First-principles data

[revPBE] Ag (space group Fm-3m): DOS within ~0.2 eV of EF = 0.280 states/eV per atom, Fermi velocity averaged over the Fermi surface = 13.83 10⁵ m/s, Hill-averaged shear modulus GH = 24.69 GPa, E_Hill = 67.03 GPa, elastic constant C11 = 96.23 GPa, elastic constant C12 = 69.46 GPa; vs expt.: shear modulus = 27 GPa (isotropic), Young's modulus = 80 GPa (fcc), C11 = 124 GPa (single crystal, 300 K), C12 = 93 GPa (cubic, single crystal, 298 K, adiabatic)
[r²SCAN] wurtzite GaP (space group P63mc): calculated bandgap = 1.74 eV; vs expt.: GaP (P63mc): band gap = 2.19 eV (nanostructure, film, 10 K, photoluminescence excitation)
[GGA-PBE] ordered PtGe0.125Si0.875 (space group Cm), constrained to the Ni8GeSi7 lattice: DOS within ~0.4 eV of EF = 0.212 states/eV per atom
[PET-OMat-S (machine-learned potential)] GeBi2Se2Te2 (space group Imm2) (remark: without LO-TO splitting): highest phonon wavenumber at q = 0 (without LO–TO splitting) = 184 cm⁻¹
[GGA-PBE] Ni2Ti2As3F3 (space group R3): mean atomic volume = 19.6 Å^3/atom
[GGA-PBE] La4N2O3 (space group Pnnm): mass density = 6.564 g/cm3, ⟨dNN⟩ = 2.411 Å, length of lattice vector a = 5.927 Å, b = 14.56 Å, cell parameter along the c axis = 3.703 Å, mean distance between the O site and its first-shell neighbors = 2.647 Å
[r²SCAN] Cu2NF (space group P-4m2), at a pressure of 15 GPa: length of lattice vector a = 2.741 Å, cell parameter along the c axis = 5.542 Å, mass density = 6.387 g/cm3, ⟨dNN⟩ = 1.892 Å, shortest F–neighbor distance in the first coordination shell = 2.074 Å, maximum first-shell F–neighbour separation r_max = 2.074 Å
[PET-OMat-S (machine-learned potential)] Fe2CoNi (space group P-6m2), (11-20) biaxial strain, ε = -1%: mean atomic volume = 10.1 Å^3/atom
[GGA-PBE] TiVO4 (space group I-4m2), -3.6% axial strain in the [001] direction (remark: doubtful: the average over energy may be far from the value at the Fermi level itself, and can even change the other way): DOS within ~0.2 eV of EF = 0.536 states/eV per atom, near-EF spin polarization = 92.31 %
[revPBE] ordered MnZr0.5Ti0.5O3 (space group R3), (0001) in-plane biaxial strain of +1.5%, no out-of-plane cell relaxation: magnetic moment per atom = 0.00 Bohr magnetons per atom
[r2SCAN+rVV10] Ge2InSbTe5 (space group P3m1): DOS within ~0.2 eV of EF = 0.276 states/eV per atom
[GGA-PBEsol] ilmenite-type sodium metabismuthate, [11-20]–[1-100] shear strain: +5.4%: strain energy Es = 5.044 meV atom⁻¹, shear stress = 2.049 GPa
[GGA-PBEsol] Mg14CuCoO16 (space group P4/mmm): magnetic moment per atom = 0.09 Bohr magnetons per atom
[PET-OMAD-S (machine-learned potential)] SnSi5Ge6 (space group Cm), -1.2% axial strain in the [100] direction: mean atomic volume = 22.1 Å^3/atom
[GGA-PBEsol] CdAl7 (space group P4/mmm): mean atomic volume = 17.0 Å^3/atom
[rev-vdW-DF2] ordered MoS0.5SeTe0.5 (space group P3m1): effective mass of electrons = 0.69 mₑ
[PBE0@PBE] rock-salt MgSe (space group Fm-3m): calculated bandgap = 3.39 eV; vs expt.: MgSe (zinc blende, F-43m): band gap = 4.05 eV (300 K)
[DFT-LDA] CdSn5O6 (space group Cmm2): mean atomic volume = 16.3 Å^3/atom
[r²SCAN] nickelous oxide (NiO) (space group P42/mmc), -2% axial strain in the [100] direction: strain energy Es = 3.389 meV atom⁻¹, uniaxial stress σ (positive in tension) = -5.568 GPa
[GW (G0W0@PBE)] ordered AgCl0.5Br0.5 (space group P3m1): calculated bandgap = 2.30 eV
[PBE+D3(BJ)] BiSb3Se3Te3 (space group R3m): length of lattice vector a = 4.179 Å, cell parameter along the c axis = 58.10 Å, mass density = 6.769 g/cm3, ⟨dNN⟩ = 2.947 Å, shortest Se–neighbor distance in the first coordination shell = 2.822 Å, maximum first-shell Se–neighbour separation r_max = 3.074 Å
[MEAM (force field)] CoFe (space group Cmmm): mean atomic volume = 11.4 Å^3/atom; vs expt.: CoFe (Pm-3m): volume = 11.66 Å³/atom (diffraction)
[GGA-PBE] TbY2O4Cl (space group P4/mmm): mass density = 5.254 g/cm3, ⟨dNN⟩ = 2.364 Å, length of lattice vector a = 3.919 Å, cell parameter along the c axis = 8.977 Å, average Tb-site bond length (8 nearest neighbors) = 2.409 Å
[SevenNet-l3i5+D3(BJ) (machine-learned potential)] In2GeSiO7 (space group Cm), -0.75% axial strain in the [100] direction: strain energy Es = 0.235 meV atom⁻¹, uniaxial stress σ (positive in tension) = -0.773 GPa
[PET-OMAD-S (machine-learned potential)] BaPbZr2O6 (space group P4/mmm), +1% biaxial strain in the (001) plane, other dimensions held: strain energy Es = 3.384 meV atom⁻¹, average of the two in-plane principal stresses (tension taken as positive) = 3.661 GPa
[GGA-PBEsol] LaNbC2 (space group P4/mmm): ΔEf = 0.18 eV per atom
[PET-OMat-S (machine-learned potential)] L10 AuCu (space group P4/mmm), +1% biaxial strain in the (001) plane (remark: without LO-TO splitting): highest phonon wavenumber at q = 0 (without LO–TO splitting) = 186 cm⁻¹
[HSEsol] Cd7SeSTe5 (space group Cm): calculated minimum direct energy gap = 1.167 eV
[GGA-PBE] paraelectric caesium dihydrogen phosphate, (001) biaxial strain, ε = -1.5%: strain energy Es = 1.549 meV atom⁻¹, average of the two in-plane principal stresses (tension taken as positive) = -0.901 GPa
[PBE+D3(BJ)] W3SnS6Se2 (space group Pm), (001) biaxial strain, ε = +1%: maximum first-shell S–neighbour separation r_max = 2.590 Å, ε⊥ (normal to the (001) plane) = -0.427 %
[GGA-PBEsol] antiferrodistortive europium(II) titanate: calculated bandgap = 0.00 eV
[WC] MoRuN2 (space group Pnnm) (remark: doubtful: it includes the strain energy of another functional's geometry): ΔEf = -0.07 eV per atom